DFT results

compound, symmetry, case, theory, average volume per atom [Å^3/atom], measured
Rb2TeCl3Br3, R3m, [11-20] axis strained uniaxially by +4.5%, MACE-MPA-0 (machine-learned potential), 36.8, -
Li3Al2, R-3m, (0001) plane strained biaxially by +3%, DFT (PBEsol), 17.0, -
NbW, Cmmm, [010] axis strained uniaxially by +1.5%, DFT (PBEsol), 16.5, -
AgSn2, P6/mmm, under an applied pressure of 2 GPa, DFT (r2SCAN), 23.4, -
rock-salt InTe, -, (001) plane strained biaxially by -1%, SevenNet-0 (machine-learned potential), 30.9, unstrained InTe (Fm-3m): volume 29.22 Å³/atom (diffraction)
GeSi3, R3m, under an applied pressure of 1.5 GPa, optB86b-vdW, 20.6, -
hcp Mg, P63/mmc, (10-10) plane strained biaxially by +3%, DFT (PBE), 23.7, unstrained Mg (P63/mmc): volume 23.24 Å³/atom (diffraction)
brannerite-type ThTi2O6, -, -, DFT (r2SCAN), 12.9, volume 12.84 Å³/atom (diffraction)
open-framework Si (Si24), Cmcm, at 2 GPa, PET-MAD-S 1.6 (machine-learned potential), 21.3, Si (Fd-3m) at ambient pressure: volume 20.02 Å³/atom (diffraction)
Sm2CuS4, I4/mmm, -, PET-OMat-S (machine-learned potential), 20.9, -
InSc2AlN4, P-4m2, -, DFT (PBE), 13.9, -
SmMo2Co10, Immm, -, DFT (PBE), 12.9, -
GeSb2Te4, I-4m2, at 2 GPa, MACE-MPA-0 (machine-learned potential), 30.6, -
ZnIn2GeO6, R-3, -, DFT (PBE), 11.6, -
W3MoS2Se6, P3m1, -, CHGNet 0.3.0+D3(BJ) (machine-learned potential), 19.3, -
TaW2Mo3, Pm, [100] axis strained uniaxially by +1.5%, EAM (force field), 16.2, -